We ran HSE06 on KH2PO4 (P2_1/c, monoclinic) and found that its calculated Eg^dir is 7.37 eV and its calculated fundamental gap including spin–orbit effects is 7.31 eV. Experimentally, KH2PO4 (I-42d) has a band gap of 6.95 eV (298 K). Experimentally, KH2PO4 (tetragonal paraelectric, I-42d) has a band gap of 7.6 eV.
When C14H18O10S2 (P-1, triclinic) is calculated with r²SCAN+rVV10, the V/N is 9.8 A^3/atom. Measurements on it find a volume of 10.36 Å³/atom (150 K, diffraction).
We ran r2SCAN on Hf3NbZn12 (P4/mmm) and found that its CIELAB lightness L* is 72, its CIELAB a* is 5, its colour coordinate b* is 2 and its colour coordinate C* (CIELAB) is 5.
When Pd7GaAs2 (I4/mmm, tetragonal) is calculated with r2SCAN, the As quadrupolar coupling constant CQ (absolute value) is 27.0 MHz and the frequency of the uppermost As NQR line is 13.5 MHz.
When K4MgU3N8 (R-3m, rhombohedral) is calculated with r2SCAN, the energy separation ΔE to the next valence band is 0.00 eV.
When LiGd4AuO8 (Cmmm, orthorhombic) is calculated with r2SCAN, the formation energy is -2.95 eV per atom.
When Na3B5O9·H2O (Pca21) is calculated with r2SCAN, the effective mass of electrons is 0.58 m₀.
We ran r²SCAN+U+rVV10 shifted to the HSE06 gap on RbPbTiCl6 (P1, triclinic) and found that its refractive index n (λ → ∞) is 1.91, its optical dielectric constant is 3.66, its refractive index n (λ = 589 nm) is 1.97, its Δn (long-wavelength limit) is 0.080, its optical anisotropy Δn (589 nm) is 0.095 and its E_onset (direct absorption, α = 1/μm) is 2.87 eV.
When stannite Cu2CoGeSe4 is calculated with r2SCAN, the Co quadrupolar coupling constant CQ (absolute value) is 32.4 MHz, the frequency of the uppermost Co NQR line is 6.94 MHz, the electric field gradient Vzz at Ge is 0.77 ×10²¹ V/m², the η of the EFG at Ge is 0.06, the Ge quadrupolar coupling constant CQ (absolute value) is 3.63 MHz and the frequency of the uppermost Ge NQR line is 0.605 MHz.
We ran r2SCAN on BaSn2O3 (Imma, orthorhombic) and found that its effective mass of electrons is 0.34 m₀.
When Sc4Te5S (C2/m, monoclinic) is calculated with r²SCAN+rVV10, the imaginary part of the interband dielectric function at 0.5 eV is 1.8, the imaginary part of the interband dielectric function at 0.75 eV is 0.71, the imaginary part of the interband dielectric function at 1 eV is 0.80, the imaginary part of the interband dielectric function at 1.25 eV is 6.2, the imaginary part of the interband dielectric function at 1.5 eV is 11 and the imaginary part of the interband dielectric function at 2 eV is 14.
When KH3F4 (R-3c, rhombohedral) is calculated with r2SCAN, the energy separation ΔE to the next valence band is 0.00 eV.
When Ac2MgN2I2 (I4/mmm) is calculated with r²SCAN+rVV10, the energy separation ΔE to the next valence band is 0.76 eV.
When Ag3FeCl2F6 (C2/m) is calculated with HSE06, the calculated Eg^dir is 0.69 eV.
We ran HSE06 on CaNiSc4O8 (R3m, rhombohedral) and found that its calculated Eg^dir is 5.38 eV.
When Pd8Ga2P (P4/mmm) is calculated with r2SCAN, the formation energy is -0.54 eV per atom.